{"formula": "trigonal MgZnSeS", "sg": "P3m1", "xc": "r2SCANh", "atomic volume [Å3/atom]": 22.8}
{"formula": "tetragonal UIr₂Ge₂", "sg": "P4/nmm", "xc": "r2SCAN", "atomic volume [Å3/atom]": 17.9}
{"formula": "orthorhombic Sc₄CuS₂", "sg": "Cmcm", "xc": "r2SCAN", "atomic volume [Å3/atom]": 19.1}
{"formula": "monoclinic Be₈SnSi₈Sb₁₅", "sg": "C2", "xc": "HSEsol", "atomic volume [Å3/atom]": 23.8}
{"formula": "trigonal Li₂TeCl₆", "sg": "P3̄1m", "xc": "r2SCAN+rVV10", "atomic volume [Å3/atom]": 23.0}
{"formula": "CaCuVO4(OH)", "sg": "P212121", "xc": "r2SCAN", "atomic volume [Å3/atom]": 11.1}
{"formula": "fluorite calcium difluoride", "lab value": "volume 13.59 Å³/atom (diffraction)", "xc": "r2SCAN", "atomic volume [Å3/atom]": 13.4}
{"formula": "rhombohedral UHfNb₂C₄", "sg": "R3m", "xc": "r2SCAN", "atomic volume [Å3/atom]": 12.4}